Compound, Space group, Theory, Cell volume per atom [Å^3/atom], experimental value
B4P3N, P63mc, DFT (PBEsol), 10.0, -
GaInO3, R-3, DFT-LDA, 10.9, GaInO3 (P63/mmc): volume = 11.42 Å³/atom (diffraction)
ordered PtGe0.5Si0.5, Pmn2_1, DFT (PBEsol), 15.6, -
ordered RuP0.5As0.5, Pmc2_1, DFT (PBE), 14.7, -
NiNa2F6, Fm-3m, MS2, 11.7, -
rhombohedral BaTiO3, R3m, revPBE, 13.9, volume = 12.83 Å³/atom (diffraction)
NiAs-type ZrTe, P6_3/mmc, DFT (PBEsol), 23.2, volume = 22.49 Å³/atom (diffraction)
Al2Ga2InYN6, P1, MACE-MPA-0+D3(BJ) (machine-learned potential), 12.5, -
Al2B2PN3, Fmm2, r²SCAN+D3(BJ), 9.7, -
GaAl4Sb5, R3m, MACE-MPA-0 (machine-learned potential), 29.9, -
Mo3Ta2HfC6, Pm, DFT (PBE), 11.0, -
hexagonal-diamond Ge, P63/mmc, PET-OMAD-S (machine-learned potential), 22.8, "Ge (Fd-3m): volume = 22.63 Å³/atom (298 K, diffraction)"